Computed values

BiCu$_{2}$SbSe$_{4}$ (space group Pmn2$_{1}$, No. 31) by r2SCAN meta-GGA -> calculated density 5.76 g/cm³, energy above the lowest-energy combination of other phases 83 meV atom⁻¹, E$_{coh}$ 3.05 eV/atom
Li$_{3}$H$_{2}$ (space group R$\bar{3}$m, No. 166) by vdW-DF3-opt2 -> net spin moment 0.00 μ_B/atom
K$_{3}$HgZn$_{2}$Sb$_{3}$ (space group Cmcm, No. 63) by r2SCAN+rVV10 -> calculated density 4.78 g/cm³, energy above the lowest-energy combination of other phases 3 meV atom⁻¹, E$_{coh}$ 2.17 eV/atom
CsSiBr$_{3}$ (space group R3m, No. 160) by r2SCAN meta-GGA -> E$_{form}$ -1.13 eV/atom
Cs$_{3}$AgGe$_{4}$ (space group Pmmn, No. 59), temperature: 300 by Boltzmann equation in PET-MAD, on a structure that the potential relaxed and DFT didn't -> direction-averaged lattice thermal conductivity at 300 K from the phonon BTE with a machine-learning interatomic potential 0.28 W m⁻¹ K⁻¹, BTE-calculated κ$_{latt}$ in the direction of easiest heat flow at 300 K (ML interatomic potential) 0.34 W m⁻¹ K⁻¹, min. principal κ$_{L}$ (300 K, BTE, MLIP) 0.24 W m⁻¹ K⁻¹, κ$_{ph}$ anisotropy ratio (max/min, 300 K, MLFF + BTE) 1.41, mean lattice contribution to the thermal conductivity at 300 K with all elements monoisotopic (Boltzmann equation, machine-learnt potential) 0.28 W m⁻¹ K⁻¹, average phonon linewidth-to-frequency ratio at 300 K from the Boltzmann transport equation with a machine-learned interatomic potential 7.5 %
NaAcS$_{2}$ (space group R$\bar{3}$m, No. 166) by r2SCAN meta-GGA -> calculated density 4.75 g/cm³, energy above the lowest-energy combination of other phases 8 meV atom⁻¹, E$_{coh}$ 4.73 eV/atom
TaWSi (space group P$\bar{6}$2m, No. 189) by DFT (PBE) -> mean atomic volume 15.5 Å³/atom
Li5Al6H4 (space group R-3m) by r2SCAN+rVV10 -> rms Fermi velocity 9.80 10⁵ m/s, resistivity × mean free path (ρλ) 17.9 10⁻¹⁶ Ω m², ρ × λ (best axis) 12.0 10⁻¹⁶ Ω m², plasma frequency maximized over polarization directions 6.95 eV, plasma frequency anisotropy (ω$_{p}$,max − ω$_{p}$,min) 6.66 eV
Rb$_{2}$C$_{6}$H (space group R$\bar{3}$m, No. 166), wavelength: 1064, thickness: 10 by DFT (PBE) -> b* 56, metric chroma (C*) 64, solar absorptance of a flat surface 54 %, visible light transmission (VLT) at 10 nm film thickness 97 %, energy width of the hyperbolic regime 1.28 eV, reflectance contrast between polarisations at 1064 nm 84 points
Ca$_{5}$Ga$_{3}$ (space group I4/mcm, No. 140) by r2SCAN meta-GGA -> E$_{form}$ -0.43 eV/atom
yttrium indium oxide (space group R3c, No. 161) by PBE0 -> E$_{g}$ (PBE0) 4.94 eV [lab value: YInO3 (P63cm): band gap = 3.8 eV (powder, diffuse reflectance edge)]
Hg2BO3 (space group C2) by r2SCAN+rVV10 -> net spin moment 0.00 μ_B/atom